According to optB88-vdW, trigonal ordered In0.5Al0.5P [P3m1, trigonal] (using the InGaP2 cell parameters) has an electron effective mass m* of 0.39 m_e.
According to DFT-PBEsol, alpha-LiGaO2 [R-3m, rhombohedral] (+1.2% [11-20] uniaxial strain) has an average volume per atom of 8.9 A^3/atom. Measurements on unstrained LiGaO2 (Pna21) find a volume of 10.75 Å³/atom (diffraction).
According to PET-OMat-S (machine-learned potential), Li [Im-3m] has an average volume per atom of 20.2 A^3/atom. Experiment gives it a volume of 21.61 Å³/atom (293 K, diffraction).
According to HSE06@PBE, Y2TaNbO8 [C222] (at 3 GPa) has a calculated min. direct gap of 4.065 eV.
According to DFT-PBE, orthorhombic YCrO3 (yttrium chromium oxide) [Pnma, orthorhombic] (+1.2% shear deformation between [100] and [001]) (remark: not the ground state) has a largest atomic spin magnetic moment of 2.929 μ_B. Experiment gives unstrained YCrO3 (Pnma) an ordered moment of 2.96 μB (for Cr, 4.2 K).
At the r²SCAN+D3(BJ) level, cubic LiCuS (lithium copper sulfide) [F-43m, cubic] (remark: without LO-TO splitting) shows a maximum zone-center phonon frequency (no LO-TO splitting) of 397 cm⁻¹.
According to DFT-PBE, Ga4AlAs5 [R3m] has an average volume per atom of 23.7 A^3/atom.
At the PBE+D3(BJ) level, trigonal SiSSe [P3m1, trigonal] shows a C13 of 9.03 GPa, a C33 of 37.73 GPa, a C44 of 12.25 GPa and an isotropic Poisson ratio (VRH) of 0.213.